{"formula": "rhombohedral magnesium silicon nitride", "sg": "R3m", "xc": "PBE", "static k value": 9.6, "measured": "MgSiN2 (Pna21): static permittivity = 9.5 (powder)"}